Calculated properties

With AM05, we obtain for rutile tin(IV) oxide an atomic volume of 12.2 Å³/atom. In the lab, it shows a volume of 11.92 Å³/atom (diffraction).
With EAM (force field), we obtain for orthorhombic AlCuTi₂ in Pmmm, orthorhombic (+3% shear strain between [001] and [100]) (remark: doubtful: it relaxed to a cell whose proportions differ from the given one's by over 8%) an energy relative to the unstrained structure of 0.969 meV atom⁻¹ and a shear stress σs of 0.634 GPa.
Calculations on cubic AlV₃ in Pm3̄n, cubic with r²SCAN (remark: doubtful: the cell is unstable against strain in DFT) yield an elastic constant C11 of 17.20 GPa, an elastic constant C12 of 250.3 GPa and an elastic constant C44 of -89.67 GPa.
With HSE06@PBE, we obtain for ilmenite lithium metaniobate a theoretical Eg of 5.88 eV. Experimentally, LiNbO3 (trigonal, R3c) has a band gap of 4.0 eV.
With GFN1-xTB (tight binding), we obtain for hexagonal B₂NP in P6̄m2, hexagonal (remark: doubtful: it relaxed to a cell whose proportions differ from the given one's by over 8%) a B0 of 108 GPa.
With PBE, we obtain for cubic Al₆Ga₆CoTm₄ in Im3̄m, cubic an atomic volume of 18.2 Å³/atom.
Calculations on trigonal VSSe in P3m1, trigonal (-2% biaxial strain in the (0001) plane) with PBE+D3(BJ) yield a length of lattice vector a of 3.147 Å, a lattice constant c of 24.20 Å, a density of 5.181 g/cc, an average nearest-neighbor distance of 2.381 Å, a shortest S nearest-neighbour distance of 2.313 Å and a largest S–ligand distance in the first coordination shell of 2.342 Å.
Calculations on hexagonal PtNi in P6̄m2, hexagonal with r²SCAN yield an atomic volume of 13.3 Å³/atom.
Calculations on rhombohedral lithium hexafluorobismuthate (LiBiF₆) in R3̄, rhombohedral with GW (G₀W₀@PBE) yield a theoretical min. direct gap of 6.226 eV.
Calculations on AgNiPBr in R3m with PBEsol yield an atomic volume of 17.7 Å³/atom.
With r²SCAN, we obtain for tetragonal TiHfSr₃O₇ in I4mm, tetragonal (-1% biaxial strain in the (110) plane) a conduction-band effective mass of 0.71 m₀.
Calculations on wurtzite indium monoarsenide (+1% biaxial strain in the (11-20) plane, other dimensions held) with GFN1-xTB (tight binding) yield a frequency of the lowest Γ-point optical mode (negative values denote imaginary frequencies) of 21.31 1/cm.